Simulation summary

## MoZr₂N₃ [P-3m1, trigonal]
DFT (PBE) results
density: 7.752 g/cm³
mean distance to the nearest neighbour: 2.240 Å
lattice constant a: 3.220 Å
lattice constant c: 7.642 Å
mean distance from the Mo site to its 6 nearest neighbours: 2.217 Å

## PbSn₄Te₅ [I4/mmm, tetragonal], uniaxial strain ε = +1% along [100]
DFT (PBEsol) results
lattice constant c: 31.59 Å
density: 6.909 g/cm³
mean distance to the nearest neighbour: 3.141 Å
shortest distance from Sn to its first shell of neighbours: 3.127 Å
longest distance from Sn to its first shell of neighbours: 3.170 Å
mean transverse strain: -0.305 %

## IrO₂ [P4₂/mnm, tetragonal]
DFT (PBEsol) results
volume: 10.5 Å³ per atom
measured: volume = 10.68 Å³/atom (diffraction)

## Re2S3Se, sheet, on the lattice of W2S3Se
DFT-LDA results
mean distance to the nearest neighbour: 2.402 Å
height between the outermost atoms: 3.395 Å
mean distance from the Re site to its 6 nearest neighbours: 2.433 Å

## 2H graphite (C), (0001) in-plane biaxial strain of +2%
GFN1-xTB (tight binding) results
remark: doubtful: differences from other cells or methods may come from unequal k-meshes, smearings or other settings; without LO-TO splitting
highest zone-center phonon frequency: 1303 cm⁻¹
measured: unstrained C (graphite, P63/mmc): highest zone-centre phonon = 1588 cm⁻¹ (E2u intralayer mode, IR active, infrared reflectance)

## TeSe [P4/mmm, tetragonal]
DFT-LDA results
density of states within about 0.4 eV of the Fermi level: 0.605 states/eV per atom

## GeSi₁₁ [Pmm2, orthorhombic]
optB88-vdW results
formation energy: 0.01 eV per atom

## NaOH [Pbcm, orthorhombic], (010) in-plane biaxial strain of +0.75%
DFT (PBEsol) results
lattice constant a: 3.114 Å
lattice constant b: 5.952 Å
lattice constant c: 6.250 Å
density: 2.293 g/cm³
mean distance to the nearest neighbour: 1.444 Å
shortest distance from H to its first shell of neighbours: 0.988 Å
measured: unstrained NaOH (Cmcm): density = 2.03 g/cm³